C$_{3}$Ta$_{3}$Ti [R3m], Zr replacing Ta (site 1 of 3), 1 of 12 replaced
functional: DFT (r2SCAN)
density of states within about 0.4 eV of the Fermi energy: 0.365 states/eV per atom

Al$_{5}$Co$_{2}$Cu$_{2}$Ni [P4mm]
functional: PET-OMat-S (machine-learned potential)
formation enthalpy: -0.46 eV per atom

SnSi3 [R3m], Co substituting for Si (next to 3 Si and 1 Sn), 1 in 21
functional: PET-OMat-S (machine-learned potential)
substitution energy: 1.40 eV

SnSi5C6 [Cm]
functional: PET-OMat-S (machine-learned potential)
average volume per atom: 11.3 Å3/atom

Al$_{2}$N$_{5}$Sc$_{3}$ [C2/m]
functional: DFT (PBEsol)
lattice parameter a: 10.14 Å
lattice parameter b: 3.063 Å
unit cell dimension c: 7.473 Å

NbS2 [P63/mmc]
functional: PBE+D3(BJ)
lattice parameter a: 3.301 Å
unit cell dimension c: 11.51 Å
crystal density: 4.801 g/cm³
average nearest-neighbor distance: 2.464 Å
average layer-to-layer distance: 5.755 Å
lab value: a = 3.31, c = 11.89 Å (2H), density 4.41 g/cm³ (hexagonal)

HgMgTe$_{2}$ [R3m]
functional: HSE06@PBE
theoretical minimum direct band gap: 0.946 eV

MnPd$_{2}$Zn [Pmmm], (110)-oriented surface, 4.5 Å thick
functional: RPBE
vacuum work function: 4.17 eV

InS [R3m]
functional: PBE+D3(BJ)
lattice parameter a: 3.886 Å
unit cell dimension c: 24.06 Å
crystal density: 4.650 g/cm³
average nearest-neighbor distance: 2.534 Å
mean separation ⟨d⟩ between sulfur and its 3 closest neighbors: 2.534 Å
lab value: InS (Pnnm): density 5.18 g/cm³

AgF$_{8}$FeRb$_{4}$ [C2/m], neutral Ag antisite on the Rb site (site 1 of 2), periodic cell with 28 atoms
functional: DFT (PBEsol)
remark: not the ground state
mean outward displacement of first-shell atoms from the defect site: 0.020 Å
largest host-atom relaxation distance: 0.561 Å

Se$_{2}$W, 2D form
functional: SCAN
E$_{vac}$ − E$_{VBM}$: 5.30 eV

O$_{6}$PbSb$_{2}$ [P-31m], (11-20)-oriented surface, 10.8 Å thick
functional: DFT (PBEsol)
E$_{vac}$ − E$_{VBM}$: 7.26 eV

HfTaB2 [P4/mmm], (110) surface, 4.7 Å film
functional: DFT-LDA
vacuum work function: 4.93 eV

HfS$_{4}$Ti [Pc], (010)-oriented surface, 6.0 Å thick
functional: PET-OMat-S (machine-learned potential)
surface energy: 0.22 J/m2

α-GeSe [Pnma], sheet, 3 layers
functional: HSE06@PBE
theoretical VBM–CBM gap: 1.40 eV
lab value: GeSe (Pnma): band gap 1.26 eV (nanostructure, 4 layers, diffuse reflectance)

SnSe2, Zr substituting for Sn in a sheet, 1 in 12
functional: rev-vdW-DF2
substitution energy: -2.63 eV